{"formula": "monoclinic SnWO5", "sg": "Pm", "xc": "SevenNet-0 (machine-learned potential)", "G_Hill [GPa]": 52.52, "Young's modulus E in the Hill approximation [GPa]": 135.1}
{"formula": "hexagonal sodium phosphide", "xc": "SevenNet-0 (machine-learned potential)", "lowest optical phonon frequency at Γ (imaginary shown as negative) [cm⁻¹]": 84.49}
{"formula": "InGa2SbBi2", "sg": "P3m1", "xc": "PBEsol", "density of electronic states g(E) within roughly 0.2 eV on either side of the Fermi level [states/eV per atom]": 0.073}
{"formula": "tetragonal La3FeAl2O9", "sg": "P4/mmm", "case": "+1% uniaxial strain along [001]", "xc": "PBEsol", "a [Å]": 3.776, "c [Å]": 11.53, "theoretical density [g/cm^3]": 6.774, "mean nearest-neighbor separation [Å]": 2.048, "shortest Fe nearest-neighbour distance [Å]": 1.888, "longest Fe bond length in the first coordination shell [Å]": 1.959}
{"formula": "tetragonal AuLi2AsTe4", "sg": "P-42m", "xc": "SevenNet-l3i5 (machine-learned potential)", "remark": "without LO-TO splitting", "maximum zone-center phonon frequency (no LO-TO splitting) [cm⁻¹]": 338}
{"formula": "GeSb2Te4", "case": "sheet", "xc": "r2SCAN+rVV10", "remark": "doubtful", "electron affinity [eV]": 4.74}
{"formula": "trigonal tellurium", "sg": "P3121", "case": "-1.2% uniaxial strain along [1-100]", "experiment": "unstrained Te (P3121): volume 34.00 Å³/atom (diffraction)", "xc": "MACE-MPA-0+D3(BJ) (machine-learned potential)", "remark": "doubtful: it relaxed to a cell whose proportions differ from the given one's by over 8%", "atomic volume [A^3/atom]": 30.8}
{"formula": "rhombohedral Sn3Ge3P8", "sg": "R-3m", "xc": "MACE-MPA-0 (machine-learned potential)", "remark": "without LO-TO splitting", "maximum zone-center phonon frequency (no LO-TO splitting) [cm⁻¹]": 319}
{"formula": "trigonal Cu2InGaO4", "sg": "P-3m1", "case": "+2.4% biaxial strain in the (0001) plane, other dimensions held", "xc": "PBE0", "computed smallest valence-to-conduction band gap at the same k-point [eV]": 3.307}
{"formula": "tetragonal MnRuPtCo", "sg": "P4mm", "xc": "PBEsol", "remark": "not the ground state", "density of electronic states g(E) within roughly 0.2 eV on either side of the Fermi level [states/eV per atom]": 1.124, "mean magnitude of the group velocity on the Fermi surface [10⁵ m/s]": 2.637, "degree of spin polarisation around EF [%]": 10.38, "highest spin magnetic moment among all atomic sites [Bohr magnetons]": 3.293}
{"formula": "Mo2SeS3", "case": "freestanding sheet, +1.6% biaxial strain in its plane", "xc": "PBE", "remark": "doubtful", "ionization energy [eV]": 5.46}
{"formula": "monoclinic Sn4Se5S3", "sg": "Cm", "case": "+1% uniaxial strain along [100], other dimensions held", "xc": "HSE06@PBE", "computed bandgap energy [eV]": 1.03}
{"formula": "Bi3V3N8", "sg": "Pm", "case": "+2.4% uniaxial strain along [100], other dimensions held", "xc": "PBE", "effective mass of electrons [m₀]": 0.77}
{"formula": "Sb2Se2Te", "case": "freestanding sheet, +1.5% biaxial strain in its plane", "xc": "LAK", "strain-induced change in total energy [meV/atom]": 3.585, "mean normal membrane stress (tension positive) [N/m]": 1.234}
{"formula": "MgSn5O6", "sg": "P3m1", "xc": "MACE-MPA-0 (machine-learned potential)", "remark": "doubtful: it relaxed to a cell whose proportions differ from the given one's by over 8%; without LO-TO splitting", "maximum zone-center phonon frequency (no LO-TO splitting) [cm⁻¹]": 545}
{"formula": "CdPb2Te3", "sg": "P-3m1", "xc": "r2SCAN", "theoretical density [g/cm^3]": 7.738, "mean nearest-neighbor separation [Å]": 3.161, "a [Å]": 4.516, "c [Å]": 11.05, "average distance from the Pb site to its 6 nearest neighbors [Å]": 3.250}
{"formula": "monoclinic InAl3O6", "sg": "Cm", "xc": "RPBE", "computed smallest valence-to-conduction band gap at the same k-point [eV]": 3.499}
{"formula": "Mn2CuAl", "sg": "Pmmm", "case": "+2.25% shear strain between [010] and [100]", "xc": "PBEsol", "mean nearest-neighbor separation [Å]": 2.549, "shortest Cu nearest-neighbour distance [Å]": 2.542, "longest Cu bond length in the first coordination shell [Å]": 2.679}
{"formula": "tetragonal Tl2CsScF6", "sg": "I4/m", "case": "at 4 GPa", "xc": "WC", "computed bandgap energy [eV]": 3.79}
{"formula": "orthorhombic In2GaBi3", "sg": "Imm2", "xc": "PW91", "remark": "doubtful", "density of electronic states g(E) within roughly 0.2 eV on either side of the Fermi level [states/eV per atom]": 0.092}
{"formula": "trigonal Cd2SeTe", "sg": "P3m1", "case": "+0.8% biaxial strain in the (0001) plane", "xc": "PET-OMAD-S+D3(BJ) (machine-learned potential)", "atomic volume [A^3/atom]": 30.3}
{"formula": "wurtzite CdSe", "sg": "P63mc", "experiment": "bulk modulus 53.7 GPa (wurtzite)", "xc": "PBE+D3", "bulk modulus B [GPa]": 51}
{"formula": "rhombohedral TaV2MoS6", "sg": "R3", "xc": "PBEsol", "remark": "not the ground state", "magnetic moment per atom [μB/atom]": 0.31}
{"formula": "trigonal GeBiSb3Se7", "sg": "P3m1", "xc": "HSE06", "remark": "doubtful: the step to a band edge, which was taken from another method's bands, may not hold here", "computed bandgap energy [eV]": 0.29}